Ge₂ZrTiO₆ (I4mm, #107) was studied in DFT (LDA), where its CBM effective mass equals 0.44 m_e. ordered PbS₀.₅Se₀.₅ (P4/mmm, #123) (+2% axial strain in the [001] direction) was studied in DFT-PBE, where its energy difference ΔE with respect to the unstrained lattice equals 3.701 meV atom⁻¹ and its σ (uniaxial, tension positive) equals 2.028 GPa. Within DFT-r2SCAN, CrSbI (P-6m2, #187) is found to have a density of states N(E) averaged over approximately E_F ± 0.2 eV of 0.754 states/eV per atom, a spin polarisation near the Fermi level of 73.71 % and a highest spin moment of any atom of 3.926 μ_B. Ni3TeO6 (R3) was studied in DFT-PBEsol, where its volume per atom equals 10 Å^3/atom. Measurements on Ni3TeO6 (R3) find a volume of 10.34 Å³/atom (diffraction). CdZnPt₂F₁₂ (P-1, #2) (under biaxial strain of -3% in the (001) plane) was studied in HSE06@PBE, where its calculated band gap E_g equals 4.1 eV. LaBiSe2Cl2 (P4mm) was studied in PBE+D3(BJ), where its CBM effective mass equals 0.20 m_e. Within DFT (LDA), Mg₂SnGeO₆ (R3, #146) (shear strain of +2.25% between the [1-100] and [0001] directions) is found to have a calculated lowest direct bandgap of 3.504 eV. Mo3Fe3Ga2C2 (P-4m2) was studied in MACE-MPA-0 (machine-learned potential), where its bulk modulus K equals 230 GPa. In2GaAlO6 (P-6m2) was studied in DFT-PBEsol, where its bulk modulus K equals 191 GPa. RhCuAl4 (Cmmm) (at 15 GPa) was studied in SCAN, where its density of states N(E) averaged over approximately E_F ± 0.2 eV equals 0.367 states/eV per atom. Within PET-OMat-S (machine-learned potential), CoTiSn (P6₃/mmc, #194) is found to have a volume per atom of 16 Å^3/atom. As measured, CoTiSn (F-43m) has a volume of 18.08 Å³/atom (diffraction). Ge₂HfSnO₆ (I4mm, #107) (6 GPa) was studied in DFT-PBE, where its volume per atom equals 13 Å^3/atom. BaIn₂ (P4/nmm, #129) (-4.5% axial strain in the [110] direction) was studied in DFT-r2SCAN, where its calculated band gap E_g equals 0.0 eV. Y3TlZnP4 (P-43m) was studied in HSE06@PBE, where its calculated lowest direct bandgap equals 2.280 eV. Within SevenNet-0 (machine-learned potential), LaSi₂TaO₈ (I-4m2, #119) is found to have a bulk modulus K of 182 GPa. Ni₂MnTl (Fm-3m, #225) was studied in DFT-PBE, where its bulk modulus K equals 126 GPa.